{"compound": "monoclinic GaTlSe2", "system": "geometry: r2SCAN-rVV10", "measured": "band gap 1.95 eV (monoclinic, indirect)", "method": "PBE0", "calculated band gap [eV]": 2.44}
{"compound": "cubic Ru4CeSb12", "space_group": "No. 204", "measured": "bulk modulus 96.6 GPa (filled skutterudite, single crystal, 4.2 K, ultrasonic phase comparison)", "method": "r2SCAN+D4", "bulk modulus [GPa]": 107}
{"compound": "monoclinic InCdCsTe3", "space_group": "No. 15", "method": "r2SCAN+rVV10", "energy of formation [eV/atom]": -0.79}
{"compound": "face-centered cubic Ag", "measured": "longitudinal speed of sound 3.63 km/s (ultrasonic), transverse speed of sound 1610 m/s, or 1.61 km/s (298 K), Debye temperature 216 K (single crystal, from elastic constants, from literature single-crystal elastic constants)", "method": "PBEsol", "longitudinal speed of sound [km/s]": 3.93, "transverse speed of sound [km/s]": 1.80, "Debye temperature [K]": 233}
{"compound": "rocksalt NaF", "space_group": "No. 225", "measured": "Debye temperature 473 K (298 K, from elastic constants)", "method": "HSE06+D3", "Debye temperature [K]": 514}
{"compound": "α-quartz-type GaAsO4", "space_group": "No. 152", "measured": "a = 4.986, c = 11.375 Å (173 K, diffraction)", "method": "revPBE+D3", "lattice constant a [Å]": 4.979, "lattice constant c [Å]": 11.545}
{"compound": "HoRh2", "space_group": "Fd-3m", "measured": "volume 17.06 Å³/atom (diffraction)", "method": "BLYP", "volume [Å³/atom]": 18.6}
{"compound": "orthorhombic NiTa2S5", "space_group": "No. 63", "method": "AM05", "remark": "it relaxed far from the starting structure", "volume [Å³/atom]": 32.6}
{"compound": "spinel CdEr2S4", "measured": "volume 24.42 Å³/atom (diffraction)", "method": "PBE0", "volume [Å³/atom]": 24.8}
{"compound": "trippkeite CuAs2O4", "method": "HSEsol", "calculated band gap [eV]": 3.41}
{"compound": "rocksalt SrTe", "measured": "a = 6.65 Å (rock salt)", "method": "revPBE", "lattice constant a [Å]": 6.791}
{"compound": "α-Sb2Te3", "measured": "band gap 0.3 eV (rhombohedral)", "method": "B3LYP", "remark": "it relaxed far from the starting structure", "calculated band gap [eV]": 1.34}
{"compound": "orthorhombic PdS2", "space_group": "Pbca", "measured": "volume 18.99 Å³/atom (diffraction)", "method": "PBEsol", "volume [Å³/atom]": 18.9}
{"compound": "B2 IrY", "space_group": "No. 221", "measured": "formation enthalpy -132 kJ/mol, or -0.683 eV/atom (powder, direct synthesis calorimetry at 1473 K)", "method": "PET-OMat (a learned potential that was trained on PBE), at its own relaxed structure and not DFT's", "energy of formation [eV/atom]": -0.81}
{"compound": "trigonal Pd3P2S8", "space_group": "No. 164", "system": "geometry: r2SCAN-rVV10", "measured": "band gap 2.12 eV", "method": "CAM-B3LYP", "calculated band gap [eV]": 5.46}
{"compound": "NaCaB5O6(OH)6·5H2O", "space_group": "P-1", "method": "vdW-DF-cx", "bulk modulus [GPa]": 39}